Computed values

DFT-r2SCAN predicts that PbAu [No. 194] has a D_calc of 13.18 g/cm³, an energy above the lowest-energy combination of other phases of -25 meV/atom, a cohesive energy E_c of 3.23 eV atom⁻¹ and a DOS(E_F) of 0.34 per eV per atom. DFT-r2SCAN predicts that SrMgSbH [P3m1] (temperature: 600, doping: 20) has a ratio of best-axis to polycrystalline power factor (n-type) of 1.40. Boltzmann equation in PET-MAD, on a structure that the potential relaxed and DFT didn't predicts that Zn3Lu2P4 [No. 194] (temperature: 300) has a wave-like tunneling fraction of κ_L at 300 K from the Boltzmann transport equation with a machine learning potential of 2 %, a Γ_4ph/Γ_total of heat-carrying modes (300 K, BTE, ML potential) of 11 % and a Λ at κ_cum/κ_L = 0.5 (MLP-based phonon BTE, 300 K) of 45.1 nm. PBE, from the optical spectrum predicts that Mo3CsS3 [No. 176] (wavelength: 633, thickness: 10) has a plasma frequency of the conduction electrons of 1.67 eV. DFT (LDA) gives AlLiI4 [No. 112] a D_calc of 4.22 g/cm³. DFT-r2SCAN gives Tl2Pd2Ba [No. 139] a D_calc of 9.73 g/cm³, an energy above the lowest-energy combination of other phases of 52 meV/atom, a cohesive energy E_c of 3.32 eV atom⁻¹ and a DOS(E_F) of 0.58 per eV per atom. r2SCAN+rVV10 predicts that BaI4 [No. 12] has a volume of 47.1 Å³/atom. a calculation of the electrons' pair interaction (RPA screening on LDA's bands, with Morel-Anderson retardation) gives B2 CoSc an effective Coulomb repulsion μ* at a phonon energy scale of 25 meV of 0.09. anisotropic Eliashberg theory in PBEsol gives Pb6GaK2 [No. 164] a critical temperature within the anisotropic Migdal–Eliashberg formalism of 3.3 K. r2SCAN+rVV10 gives cubic Na3PS4 a volume of 20.7 Å³/atom. In the lab, Na3PS4 (P-421c) shows a volume of 21.44 Å³/atom (300 K, diffraction). DFT-r2SCAN predicts that ThSi2 [P6/mmm] has a ρ_ph(300 K) along the most conductive axis of 12.41 uOhm cm, a resistivity anisotropy ρ_max/ρ_min of 1.83, a r2SCAN electron-phonon resistivity at 77 K in the Ziman approximation of 1.93 uOhm cm, a phonon-limited (1/ρ)(dρ/dT) at T = 300 K from r2SCAN of 0.392 % per K, a τ_Drude (300 K, r2SCAN) of 11.1 fs and a plasma energy ħω_p (r2SCAN) of 5.49 eV. DFT-r2SCAN predicts that PaRuSn [P-62m] has a formation energy per atom of -0.57 eV atom⁻¹. r2SCAN+rVV10 gives ZrTiCu [I4mm] a volume of 17.0 Å³/atom. DFT-r2SCAN gives Ga2Pd [No. 225] a formation energy per atom of -0.43 eV atom⁻¹. vdW-DF3-opt2 predicts that Li4AgH3 [R-3m] has a volume of 10.1 Å³/atom. PBEsol, fully quasi-harmonic gives NaCl-type PaAs a PBEsol orientation-averaged coefficient of linear thermal expansion α at 300 K in the full quasiharmonic approximation of 6.4 10⁻⁶/K. DFT-r2SCAN predicts that NiTiZr [No. 74] has a net magnetization of 0.00 μB/atom. vdW-DF3-opt2 gives TaBaS3 [No. 194] a volume of 22.9 Å³/atom. In experiments on it, the volume is 23.31 Å³/atom (diffraction). DFT-HSE06 predicts that PbSr2B6S12 [No. 9] has a calculated lowest direct bandgap of 3.17 eV and a calculated SOC-corrected band gap of 2.84 eV. DFT-r2SCAN predicts that AlBaLiF6 [No. 216] has a calculated bandgap energy of 8.80 eV. PBEsol, from the optical spectrum gives Nb2SiB2 [No. 127] (wavelength: 633, thickness: 10) a plasma frequency of the conduction electrons of 4.32 eV. r2SCAN, of the electrons alone, at long wavelengths gives La2(SO4)3 [C2/c] a refr. index of 1.656 and a n_max − n_min of 0.051. r2SCAN+rVV10 gives Nb4Ac3YO16 [No. 81] a net magnetization of 0.00 μB/atom. DFT-PBEsol predicts that LiCdInS2 [R3m] has a volume of 21.4 Å³/atom.